We ran DFT-PBEsol on MoIr2CuAl4 in P4mm and found that its bulk modulus is 193 GPa.
We ran HSE06+D3 on ordered YOBr0.5I0.5 in P4mm (+2.25% shear strain between [110] and [001]) and found that its lowest q = 0 optical phonon frequency ν_opt (minus sign if imaginary) is 54.79 cm-1.
When HfIrPtAu in Pmmm is calculated with vdW-DF3-opt1, the enthalpy of formation is -0.77 eV/atom.
We ran DD-RSH-CAM on CdZn5Te6 in R3m and found that its computed minimum direct band gap is 2.199 eV.
When Al2B2As3P in Pm is calculated with PET-OMat-S (machine-learned potential), the volume is 17.7 A^3/atom.
We ran DFT-r2SCAN on Cu3Au-type Ni3Sn (-1.5% biaxial strain in the (001) plane) and found that its density of states within about 0.2 eV of the Fermi energy is 0.639 states/eV per atom, its mean carrier speed at the Fermi energy is 1.573 10⁵ m/s, its energy difference ΔE with respect to the unstrained lattice is 4.831 meV atom⁻¹ and its mean in-plane stress (negative in compression) is -4.363 GPa.
We ran DFT-r2SCAN on ZnSiO3 in R32 (remark: without LO-TO splitting) and found that its highest-frequency Γ mode without LO–TO splitting is 824 cm-1.
When BaCaAs2 in P-6m2 (-2% uniaxial strain along [1-100]) is calculated with SG4, the lowest q = 0 optical phonon frequency ν_opt (minus sign if imaginary) is 95.12 cm-1.
We ran OFR2 on Cu2Co2PtNi in P4/mmm and found that its density of states within about 0.2 eV of the Fermi energy is 0.877 states/eV per atom, its spin polarisation in the vicinity of the Fermi level is -59.63 % and its largest atomic spin magnetic moment is 1.801 μ_B.
When damiaoite (PtIn2) (-1.2% biaxial strain in the (111) plane) is calculated with BLYP, the volume is 23.9 A^3/atom. When unstrained PtIn2 (Fm-3m) is measured, the volume is 21.48 Å³/atom (diffraction).
When La6Al2O in Fm-3m (+1.5% uniaxial strain along [110]) is calculated with WC, the density of states within about 0.2 eV of the Fermi energy is 1.051 states/eV per atom.
We ran DFT-r2SCAN on V4As2CN in P-3m1 and found that its volume is 11.7 A^3/atom.